Computed values

Crystal & Space group & Functional & Remark & Result & observed \\
\hline
CaBr2O4 & C2/m & r²SCAN & - & enthalpy of formation -0.80 eV atom⁻¹ & - \\
tetragonal AgYS$_2$ & I4$_1$md & r²SCAN & - & electron effective mass 0.29 m_0 & - \\
Ba2AsBr & R-3m & vdW-DF-cx & - & enthalpy of formation -1.67 eV atom⁻¹ & - \\
orthorhombic sodium thiophosphate & Pmn2$_1$ & r2SCAN+rVV10 & without LO-TO splitting & highest-frequency Γ mode without LO–TO splitting 563 cm-1 & Na3PS4 (P-421c): highest zone-centre phonon 570 cm⁻¹ (powder, 100 K, Raman) \\